DFT results

Calculations on Ga3AlBi3N (Pmm2) with DFT (LDA) yield a density of electronic states g(E) within roughly 0.2 eV on either side of the Fermi level of 0.336 states/eV per atom. Calculations on Ag2WTe4 (No. 121) with rev-vdW-DF2 yield an effective mass of electrons of 0.60 m_e. With DFT (LDA), we obtain for In6NP4As (No. 156) (1 GPa) a calculated VBM–CBM gap of 0.00 eV. With PET-OMAD-S (machine-learned potential), we obtain for BaAgZn2Ga (No. 44) (1 GPa) a minimum optical phonon frequency ω_min at the Γ point (imaginary modes negative) of 45.92 cm^-1. With PET-OMat-S (machine-learned potential), we obtain for Hg4SSeTe2 (No. 160) an incompressibility of 36 GPa. With DFT (r2SCAN), we obtain for MoIr3Al2 (No. 123) an a-axis length of 2.883 angstrom, a length of lattice vector c of 9.998 angstrom, a mass per unit volume of 14.52 g/cm^3, an average distance from each atom to its closest neighbor of 2.602 angstrom and an average distance from Ir to its 13 nearest neighbors of 2.750 angstrom. Calculations on VFeRhPt (Pmmm) (+1% uniaxial strain along [001]) with DFT (r2SCAN) (remark: doubtful) yield an a-axis length of 3.684 angstrom, a unit-cell parameter b of 3.799 angstrom, a length of lattice vector c of 3.921 angstrom, a mass per unit volume of 12.25 g/cm^3, an average distance from each atom to its closest neighbor of 2.646 angstrom and a minimum first-shell distance around Rh of 2.646 angstrom. With hybrid DFT (HSE06), we obtain for Cs2MoO2S2 (No. 15) an a-axis length of 12.34 angstrom, a unit-cell parameter b of 7.718 angstrom, a length of lattice vector c of 10.71 angstrom, a mass per unit volume of 3.559 g/cm^3, an average distance from each atom to its closest neighbor of 2.269 angstrom and a conventional unit-cell parameter β of 123.1 degrees. With PBEsol+D3, we obtain for CrVO4-type indium(III) phosphate (No. 63) (remark: doubtful: it relaxed to a cell whose proportions differ from the given one's by over 8%) a V/N of 11.1 Å^3/atom. Experimentally, InPO4 (Cmcm) has a volume of 11.75 Å³/atom (diffraction). Calculations on VMo2NbC4 (No. 65) with DFT (PBEsol) yield a Debye temperature from elastic constants of 775.8 K. Calculations on Sc2InAlN4 (No. 166) ((0001) plane strained biaxially by +1.5%) with DFT (PBEsol) yield a minimum optical phonon frequency ω_min at the Γ point (imaginary modes negative) of 115.8 cm^-1, an average κL at room temperature of 6.788 W/(m K), a lattice thermal conductivity perpendicular to the c axis at room temperature of 7.700 W/(m K), a lattice thermal conductivity κL along c at room temperature of 4.963 W/(m K) and a direction-averaged lattice contribution to the thermal conductivity at room temperature with every element isotopically pure of 6.791 W/(m K). With r²SCAN+SOC, we obtain for NbNi2 (Fd-3m) a density of electronic states g(E) within roughly 0.2 eV on either side of the Fermi level of 1.672 states/eV per atom. With HISS, we obtain for In3GaSb4 (No. 166) a V/N of 26.6 Å^3/atom. With DFT (r2SCAN), we obtain for Ba2Ag5BiS6 (C2/m) an a-axis length of 13.86 angstrom, a unit-cell parameter b of 4.234 angstrom, a length of lattice vector c of 11.36 angstrom, a mass per unit volume of 6.082 g/cm^3, an average distance from each atom to its closest neighbor of 2.660 angstrom and a conventional unit-cell parameter β of 95.25 degrees. Calculations on CuInAu2Sn2 (No. 160) with HSEsol yield a V/N of 21.5 Å^3/atom. Calculations on Mg3Zr (No. 187) with DFT (PBEsol) yield a density of electronic states g(E) within roughly 0.2 eV on either side of the Fermi level of 0.582 states/eV per atom, an average band velocity magnitude at EF of 4.561 10⁵ m/s, a Drude ħω_p (rms average over x, y and z) of 4.715 eV, an intraband plasma frequency ωp (E ∥ ab) of 4.996 eV, a Drude plasma frequency for light polarized along c of 4.095 eV and a direction-averaged ρλ of 13.60 10⁻¹⁶ Ω m². Calculations on Cu5Ge (No. 10) with DFT (r2SCAN) yield an a-axis length of 3.677 angstrom, a unit-cell parameter b of 3.692 angstrom, a length of lattice vector c of 5.629 angstrom, a mass per unit volume of 8.973 g/cm^3, an average distance from each atom to its closest neighbor of 2.534 angstrom and an average distance from Ge to its 12 nearest neighbors of 2.580 angstrom. Calculations on Mn2ReFeB4 (No. 6) with AM05 yield a density of electronic states g(E) within roughly 0.4 eV on either side of the Fermi level of 0.611 states/eV per atom, a spin polarisation in the vicinity of the Fermi level of -15.47 % and a maximum local spin moment of 2.174 μ_B. Calculations on Mg6ZrO8 (No. 225) with PET-OMAD-S+D3(BJ) (machine-learned potential) yield a longitudinal acoustic velocity (polycrystalline average) of 8.216 km s⁻¹, an isotropic aggregate VS of 4.983 km s⁻¹ and a Debye temperature from elastic constants of 754.5 K. With rev-vdW-DF2, we obtain for Hf2NbInC (No. 123) (remark: doubtful: it includes the strain energy of another functional's geometry) a formation enthalpy of -0.43 eV/atom. With DFT (PBEsol), we obtain for NbW2RuN4 (No. 156) a room-temperature resistivity of 50.4 micro-ohm cm. With DFT (r2SCAN), we obtain for NaAlH4 (Cmcm) an effective mass of electrons of 0.84 m_e. Calculations on AgLiIn2Se4 (No. 82) with HLE16 yield an effective mass of electrons of 0.29 m_e. Calculations on V5W3 (No. 65) with DFT (PBEsol) (remark: without LO-TO splitting) yield a maximum zone-center phonon frequency (no LO-TO splitting) of 299 cm^-1.